Calculated properties

At the GW (G0W0@PBE) level, ordered Ge₀.₂₅Si₀.₇₅ in #156 (uniaxial strain ∥ [0001]: -0.8%) shows a calculated electronic band gap of 0.84 eV.
According to r2SCAN+rVV10, In₂AlNP₂ in #156 has a calculated electronic band gap of 0.00 eV.
According to DFT-LDA, ordered GeS₀.₂₅Se₀.₇₅ in #6 (under 8 GPa pressure) has a calculated electronic band gap of 0.00 eV. In experiments on GeS0.25Se0.75 (alloy, Pnma), the band gap is 1.27 eV (nanostructure, diffuse reflectance).
According to r2SCAN meta-GGA, TaP (tantalum phosphide) in #186 has a calculated electronic band gap of 0.00 eV. Experiment gives TaP (I41md) a band gap of 0 eV (metallic, no gap).
According to AM05, In2CS in P3m1 (+2% biaxial strain in the (0001) plane, other dimensions held) has a calculated electronic band gap of 0.00 eV.
According to HSE06@PBE, AlB₃N₂As₂ in #25 (under 2 GPa pressure) has a calculated electronic band gap of 0.87 eV.
At the r2SCAN meta-GGA level, Sr₂PdO₃ in #71 (+2% uniaxial deformation along [001], cell otherwise fixed) shows a calculated electronic band gap of 0.43 eV.
At the DFT (PBEsol) level, Li₃Cu₃PAs in #156 (uniaxial strain ∥ [11̄00]: +1%) shows a calculated electronic band gap of 0.00 eV.
According to HSE06@PBE, CdHgZn2S4 in P3m1 (+2% biaxial strain in the (0001) plane) has a calculated electronic band gap of 1.66 eV.
According to GW (G0W0@PBE), t-zirconium oxide (uniaxial strain ∥ [110]: -1.5%) has a calculated electronic band gap of 5.58 eV. In experiments on unstrained ZrO2 (tetragonal, P42/nmc), the band gap is 5.8 eV.
According to rSCAN, SrCaPI in #25 (under 4.5 GPa pressure) has a calculated electronic band gap of 1.19 eV.
According to DFT (PBE), Ti₂TaPd₃Ge₃ in #38 (under biaxial strain of +3% in the (100) plane) has a calculated electronic band gap of 0.00 eV.
According to HSE06+D3(BJ), ordered Ge₀.₇₅Si₀.₂₅O₂ in #47 has a calculated electronic band gap of 4.35 eV.
According to DFT (PBEsol), FeCo2NiB4 in Pm (-2% biaxial strain in the (010) plane) (remark: doubtful: the gap is so narrow that the bands may be crossed or inverted) has a calculated electronic band gap of 0.03 eV.
According to DFT (PBEsol), Ag₃Cu₃Sn₂ in #166 has a calculated electronic band gap of 0.00 eV.
At the DFT (PBE) level, ordered WSe₁.₂₅Te₀.₇₅ in #156 (uniaxial strain ∥ [11̄00]: -2.25%) shows a calculated electronic band gap of 0.24 eV.
According to GW (G0W0@PBE), LaLuO₃ (lanthanum lutetium oxide) in #156 (under biaxial strain of -0.8% in the (0001) plane) (remark: doubtful: the result may have an error that comes from the set-up or the analysis) has a calculated electronic band gap of 5.09 eV. In experiments on LaLuO3 (Pnma), the optical gap is 5.6 eV (at an unstated temperature, on a single crystal).
According to DFT (PBEsol), SrLa₂Cu₂O₆ in #139 (uniaxial strain ∥ [100]: -1%) has a calculated electronic band gap of 0.00 eV.
At the DFT (PBEsol) level, HfZr₂O₆ in #5 (uniaxial strain ∥ [100]: +2.4%) shows a calculated electronic band gap of 4.61 eV.
At the HSE06@PBE level, HfCl₄ (hafnium tetrachloride) in #13 ([010], [001] shear strain component = +4.5%) shows a calculated electronic band gap of 5.36 eV.
According to r2SCAN+rVV10, InAl3Sb4 in Amm2 has a calculated electronic band gap of 1.07 eV.
According to HSE06 hybrid DFT, Pb₂TiRuO₆ in #25 (+1.6% biaxial strain in (001), no Poisson relaxation) has a calculated electronic band gap of 0.00 eV.
At the DFT (PBEsol) level, FeAuB₈ in #12 (remark: doubtful) shows a calculated electronic band gap of 0.00 eV.
At the HSE06@PBE level, Cs₂HgCl₄ (cesium tetrachloromercurate) in #4 (under biaxial strain of +0.8% in the (010) plane) shows a calculated electronic band gap of 4.32 eV.
According to DFT (PBE), ordered Ga₀.₈₇₅Al₀.₁₂₅N in #8 (uniaxial strain ∥ [010]: -0.5%) has a calculated electronic band gap of 1.98 eV.
According to r2SCAN meta-GGA, Nb₃MoCo₈ in #115 (under 6 GPa pressure) has a calculated electronic band gap of 0.00 eV.
According to HSE06@PBE, ZnGa2S4 in I-42m has a calculated electronic band gap of 3.14 eV.
According to r2SCANh, Ru2GaP in P21 (-1% uniaxial strain along [001]) (remark: doubtful: the step to a band edge, which was taken from another method's bands, may not hold here) has a calculated electronic band gap of 0.48 eV.
According to HSE06@PBE, orthorhombic tridymite (silicon dioxide) in #20 (under biaxial strain of +0.75% in the (001) plane) has a calculated electronic band gap of 7.39 eV. When unstrained SiO2 (amorphous, fused silica) is measured, the band gap is 9.0 eV (298 K).
According to GW (G0W0@PBEsol), FeAsI in #31 has a calculated electronic band gap of 0.54 eV.
According to HSE06@PBE, pyrite-type stannic oxide in #205 has a calculated electronic band gap of 2.42 eV. In the lab, SnO2 (phase not stated) shows a band gap of 3.6 eV (bulk, approximate).
At the HSE06@PBE level, WSSe in R3m shows a calculated electronic band gap of 1.27 eV. In experiments on WSSe (R3m), the optical gap is 1.77 eV (film, 1 layer, 295 K, micro-photoluminescence peak).